Computed values

Task: estimate the DD-r2SCANH result for HfZr2TiO8 (space group C2/m).
Answer: calculated largest energy gap near the Fermi level 4.725 eV and calculated HOMO-LUMO energy gap ΔE_HL 4.725 eV

Task: estimate the PET-OMAD-S+D3(BJ) (machine-learned potential) result for LiAgGa2S4 (space group I-4).
Answer: isotropic shear modulus μ (Hill approximation) 20.90 GPa, Young's modulus (Voigt–Reuss–Hill average) 56.24 GPa, elastic stiffness constant C11 80.26 GPa, elastic stiffness constant C12 51.55 GPa, elastic stiffness constant C13 52.16 GPa and elastic stiffness constant C33 73.95 GPa

Task: estimate the PBEsol result for a neutral V_Sc center in ScRu2Ga2 (space group P4/mbm) (supercell of 30 atoms).
Answer: density of states within about 0.4 eV of the Fermi energy 0.500 states/eV per atom

Task: estimate the AM05 result for the (11-20) surface plane of Ni2In3 (space group P-3m1) (t_film = 4.4 Å) (remark: doubtful: the k-mesh, or the interpolation on it, may be too coarse).
Answer: vacuum work function 4.1 eV

Q: What does r2SCAN give for the (11-20) surface plane of Sr2LaTe3 (space group P-3m1) (t_film = 9.2 Å)?
A: The density of states within about 0.2 eV of the Fermi energy is 0.373 states/eV per atom.

Task: estimate the r2SCAN result for a (001) film of Pd2Al (about 15 Å thick, with Ag for the outermost Pd).
Answer: vacuum work function 4.3 eV

Q: What does r2SCAN give for Ta2P (space group I4/mcm)?
A: The average volume per atom is 15 Å3/atom.

Q: What does MACE-MPA-0+D3(BJ) (machine-learned potential) give for a C_Se center in tetradymite-type Bi2Se2Te (1/14 substitution)?
A: The energy of substitution is 4.6 eV.

Task: estimate the PBEsol+D3(BJ) result for As substituting for S in Cs2SeS2 (space group Cmc21) (1 in 12).
Answer: total magnetization of the cell 1 μB and maximum site-projected spin moment 0.595 μB

Q: What does r2SCAN give for Sn substituting for Sb in In4N2PSb (space group Amm2) (1 in 4)?
A: The density of states within about 0.4 eV of the Fermi energy is 0.138 states/eV per atom.

Q: What does r2SCAN give for the (11-20) surface plane of GdCd2 (space group P6/mmm) (t_film = 4.9 Å)?
A: The surface energy γ is 1.0 J m-2.

Task: estimate the optPBE-vdW result for Cl substituting for S (site 2 of 4) in a sheet of Hf4ZrS8Te2 (1 in 24).
Answer: calculated HOMO-LUMO energy gap ΔE_HL 0.000 eV

Task: estimate the r2SCAN result for the (110) surface plane of LiScAuAl (space group F-43m) (t_film = 9.0 Å).
Answer: mean nearest-neighbor separation 2.679 Å, slab thickness between the outermost nuclei 9.738 Å and smallest interatomic separation 2.591 Å

Q: What does optB86b-vdW give for Ta5Ru (space group C2/m)?
A: The density of states within about 0.2 eV of the Fermi energy is 0.701 states/eV per atom.

Task: estimate the r2SCAN result for Ga substituting for Sc in wolframite-type ScNbO4 (space group P2/c) (1 in 4).
Answer: calculated largest energy gap near the Fermi level 3.888 eV and calculated HOMO-LUMO energy gap ΔE_HL 3.888 eV
In the lab, undoped ScNbO4 (monoclinic wolframite-type, P2/c) shows a band gap of 4.8 eV (powder, UV-vis diffuse reflectance).

Q: What does TM give for a Hg_Au center in BaAu3Ga2 (space group P6/mmm) (1/18 substitution) (remark: doubtful: it includes the strain energy of another functional's geometry)?
A: The energy of substitution is 0.4 eV.

Task: estimate the r2SCAN+rVV10 result for a neutral V_B center (site 3 of 3) in iron chlorine boracite (space group R3c) (48 atoms per supercell, pure elements as reference).
Answer: ΔE_f 5.5 eV

Q: What does HSE06 give for the (010) surface of MgCdSSe (space group Cm) (8.3 Å film)?
A: The surface energy γ is 0.4 J m-2.

Q: What does PBEsol+U give for the (100) surface plane of cesium uranate (space group I4/mmm) (t_film = 4.4 Å)?
A: The VBM depth below vacuum is 3.8 eV.

Task: estimate the WC result for the (110) surface plane of Ag2Cu3 (space group P4/mmm) (t_film = 7.9 Å) (remark: doubtful).
Answer: density of states within about 0.2 eV of the Fermi energy 0.343 states/eV per atom

Task: estimate the r2SCAN result for Mg2Pb4Se5I (space group P3m1) (distant pair) (remark: doubtful: the cells may differ in a second way, such as a distortion that only some of them made, so their differences needn't come from the stated change).
Answer: defect pairing energy (negative when pairing is favourable) -0.224 eV

Q: What does HSE06+D3 give for InSb3SeSTe4 (space group Pm)?
A: The InSb3S2Te4–InSb3Se2Te4 mixing energy (Pm endmembers as reference) is 2.627 meV atom⁻¹.

Q: What does PBEsol give for Ta3W2Ru (space group P4/mmm)?
A: The average volume per atom is 16 Å3/atom.

Q: What does TM give for a film with its surfaces parallel to the (010) planes of KLi2Sb (~14 Å thick, indexed on the ordered crystal's axes)?
A: The EA is 1.9 eV.